DFT results

Within DFT-PBEsol, tetragonal intermetallic FePt₆Au (P4/mmm, No. 123) is found to have a crystallographic density Dx of 19.85 g/cm3, a nearest-neighbor distance averaged over all atoms of 2.712 Å, an a-axis lattice constant of 3.899 Å, a c-axis length of 7.831 Å and a mean bond length between the Au site and its 12 nearest neighbours of 2.806 Å. Within r²SCAN+rVV10, Sr4AuCd3 (Pmm2) is found to have a calculated VBM–CBM gap of 0.00 eV. tetragonal intermetallic Ru₃Rh₂NiAl₂ (P4/mmm, No. 123) was studied in PET-OMat-S (machine-learned potential), where its bulk modulus B equals 217 GPa. Within PET-OMat-S (machine-learned potential), tetragonal ordered CsMg₀.₅Zn₀.₅P (P4̄m2, No. 115) is found to have a shear modulus (VRH average) of 14.31 GPa, a VRH-averaged elastic modulus E of 34.37 GPa, an elastic stiffness coefficient c11 of 56.46 GPa, an elastic stiffness coefficient c12 of 6.88 GPa, an elastic stiffness coefficient c13 of 10.53 GPa and an elastic stiffness coefficient c33 of 20.40 GPa. monoclinic copper zinc aluminum selenide (CuZnAlSe₃) (Cm, No. 8) was studied in DFT-r2SCAN, where its calculated VBM–CBM gap equals 0.44 eV. MgZn2Cl6 (C2/m) (-2.25% biaxial strain in the (001) plane) was studied in DFT-r2SCAN, where its hole conductivity effective mass (directional harmonic mean) equals 1.080 m0. Cs2Cd2PBi (P4mm) was studied in DFT-PBEsol, where its E_form equals -0.31 eV/atom. Within vdW-DF3-opt2, rock salt InAs (Fm3̄m, No. 225) (at 1 GPa) is found to have an electronic density of states near the Fermi level (within about 0.2 eV) of 0.586 states/eV per atom, a mean magnitude of the group velocity on the Fermi surface of 8.229 10⁵ m/s, a shear modulus (VRH average) of 28.64 GPa, a VRH-averaged elastic modulus E of 75.56 GPa, an elastic stiffness coefficient c11 of 147.7 GPa and an elastic stiffness coefficient c12 of 30.46 GPa. Experimentally, InAs (F-43m) at ambient pressure has a shear modulus of 29.5 GPa (isotropic average of measured elastic constants) and a Young's modulus of 74 GPa. Within PET-OMat-S (machine-learned potential), orthorhombic intermetallic MnCoPt₆Ni (Fmm2, No. 42) is found to have a shear modulus (VRH average) of 92.82 GPa, a VRH-averaged elastic modulus E of 230.3 GPa, a Hill-averaged Poisson ratio of 0.241, a polycrystalline longitudinal sound velocity of 3.931 km s⁻¹, a polycrystalline shear wave velocity of 2.298 km s⁻¹ and a Debye temperature from elastic wave velocities of 314.1 K. tetragonal cesium gold hydride (Cs₂AuH₅) (I4mm, No. 107) (-2% biaxial strain in the (001) plane) was studied in HSE03, where its calculated minimum direct band gap equals 2.074 eV and its hole conductivity effective mass (directional harmonic mean) equals 1.371 m0. Within DFT-HSE06, tetragonal intermetallic MoZn (I4/mmm, No. 139) (+1% biaxial strain in the (100) plane) is found to have an electronic density of states near the Fermi level (within about 0.2 eV) of 0.253 states/eV per atom, an E(ε) − E(0) of 2.866 meV atom⁻¹ and a mean in-plane stress σ∥ (positive = tensile) of 3.046 GPa. WCo2Ni (P4/mmm) was studied in DFT (LDA) (remark: doubtful: the average over energy may be far from the value at the Fermi level itself, and can even change the other way), where its electronic density of states near the Fermi level (within about 0.2 eV) equals 0.489 states/eV per atom.